crystal; symmetry; case; method; remark; result; experiment
MnFeCoNi; #156; on the lattice of MnFePdNi; PBEsol; doubtful; "mean distance to the nearest neighbour 2.465 Å; mean distance from the Co site to its 12 nearest neighbours 2.538 Å"; -
B8 aluminum arsenide; -; -; GFN1-xTB (tight binding); doubtful: it relaxed to a cell whose proportions differ from the given one's by over 8%; energy relative to the wurtzite structure -42.81 meV/atom; -
rock-salt TiN; Fm-3m; +1.2% biaxial strain in the (001) plane; GFN1-xTB (tight binding); without LO-TO splitting; top optical phonon 309 cm⁻¹; -
SnCSi₂O₈; #5; +1.5% biaxial strain in the (010) plane; PBE+D3(BJ); -; mean electron mass 0.70 electron masses; -
SbF₃ (antimony(III) fluoride); #221; -; LDA; -; calculated band gap 1.37 eV; SbF3 (Ama2): optical gap 4.3 eV (UV-vis-NIR absorption edge)
SrAl₂HfO₆; #123; -; PBEsol; -; volume 9.9 Å³ per atom; -
B2 TiRu; -; +2.4% uniaxial strain along [110]; PET-OMat-S (machine-learned potential); without LO-TO splitting; top optical phonon 217 cm⁻¹; -
spinel LiTi₂O₄; #227; -; AM05; -; density of states within about 0.4 eV of the Fermi level 0.332 states/eV per atom; -
rhombohedral Al4C3; R-3m; -; PBE; -; volume 11.7 Å³ per atom; volume 11.42 Å³/atom (diffraction)
Sc5InN6; C2/m; -; PBEsol; doubtful; mean electron mass 0.43 electron masses; -
ScSbSeTe₂; #160; -; PBE+D3(BJ); -; lowest optical phonon at the zone centre (negative if imaginary) 46.24 cm⁻¹; -
Cd₅HgS₂Se₄; #156; -; Stillinger-Weber (force field); -; "shear modulus (Hill average) 31.55 GPa; Young's modulus (Hill average) 79.61 GPa; elastic constant C11 100.1 GPa; elastic constant C12 35.38 GPa; elastic constant C13 31.55 GPa; elastic constant C33 104.3 GPa"; -
Cd₂ZnCl₆; #164; -; PBE+D4; doubtful; hole mass (harmonic mean over directions) 1.660 m_e; -
Lu₂TaNbO₈; #3; +1.2% biaxial strain in the (010) plane; PBE; doubtful; energy relative to the unstrained cell 3.303 meV/atom; -
SiGe₃; #187; +2% uniaxial strain along [1-100]; LDA; without LO-TO splitting; top optical phonon 461 cm⁻¹; -
CdSiN₂; #156; -; PBE; -; calculated band gap 0.00 eV; -